Task: estimate the GGA-PBEsol result for intermetallic CoPt3 [#12] (spins 90° spiral).
Answer: net magnetization 0.0 μB/atom
In experiments on Co0.25Pt0.75 (Pm-3m), the saturation moment per atom is 0.7 μB.